Calculated properties

SnPbTe₂ in R-3m, Tl substituting for Sn (TlSn), x_Tl = 14.3% by DFT (PBEsol) -> unit-cell edge length a 4.503 angstrom, unit-cell edge length c 22.08 angstrom, average distance from the impurity site to the 6 nearest atoms 3.245 angstrom, ΔV/V (per-atom volumes) 0.087 %
ReSTe in F-43m by DFT (PBEsol) -> unit-cell edge length a 10.03 angstrom, ρ_calc 9.117 g/cc, average nearest-neighbour interatomic distance 2.483 angstrom, shortest interatomic distance 2.329 angstrom; vs observed: a = 10.057 Å (diffraction)
Si₆GeSn₅ in P3m1, Ga substituting for Sn (GaSn) (site 5 of 5), 1 in every 15 substituted by DFT (PBE) -> unit-cell edge length a 4.182 angstrom, unit-cell edge length c 20.94 angstrom, average distance from the impurity site to the 4 nearest atoms 2.511 angstrom, ΔV/V (per-atom volumes) -1.329 %
WSiC₂ in P3m1 by DFT (r2SCAN) -> unit-cell edge length a 3.108 angstrom, unit-cell edge length c 11.08 angstrom
MoW₂S₃Se₃, 2D form by DFT (PBEsol) -> unit-cell edge length a 3.209 angstrom, b lattice parameter 16.64 angstrom, z_max − z_min of the atomic positions 3.425 angstrom
CeNiAs in P63/mmc by DFT (PBEsol) -> unit-cell edge length a 4.042 angstrom, unit-cell edge length c 7.857 angstrom
Al₃Mg in Cmmm by DFT (PBEsol) -> unit-cell edge length a 5.823 angstrom, b lattice parameter 8.181 angstrom, unit-cell edge length c 2.940 angstrom
cubic silver oxide in Pn-3m by DFT (PBEsol) -> unit-cell edge length a 4.707 angstrom, ρ_calc 7.379 g/cc, average nearest-neighbour interatomic distance 2.038 angstrom, shortest interatomic distance 2.038 angstrom; vs observed: a = 4.72 Å (cuprite), density 7.2 g/cm³ (cubic, 298 K)
AlGa₃N₄ in Pm by DFT (PBEsol) -> unit-cell edge length a 5.141 angstrom, b lattice parameter 3.164 angstrom, unit-cell edge length c 5.477 angstrom
orthorhombic platinum silicide by DFT (r2SCAN) -> unit-cell edge length a 5.622 angstrom, b lattice parameter 3.612 angstrom, unit-cell edge length c 5.946 angstrom, ρ_calc 12.28 g/cc, average nearest-neighbour interatomic distance 2.418 angstrom, shortest interatomic distance 2.418 angstrom; vs observed: a = 5.595, b = 3.603, c = 5.932 Å (diffraction, on the paper's own axes), density 12.4 g/cm³ (MnP type)
Tl3AsO4 in P63, Sn substituting for As, 1 in 4 by DFT (PBE) -> unit-cell edge length a 9.175 angstrom, unit-cell edge length c 5.414 angstrom, average distance from the impurity site to the 4 nearest atoms 1.984 angstrom, ΔV/V (per-atom volumes) 2.187 %
AuCoSi₂ in Pmn2₁, Cu substituting for Au (CuAu), x_Cu = 25% by DFT (PBEsol) -> unit-cell edge length a 3.457 angstrom, b lattice parameter 5.342 angstrom, unit-cell edge length c 5.794 angstrom, average distance from the impurity site to the 10 nearest atoms 2.529 angstrom, ΔV/V (per-atom volumes) -3.166 %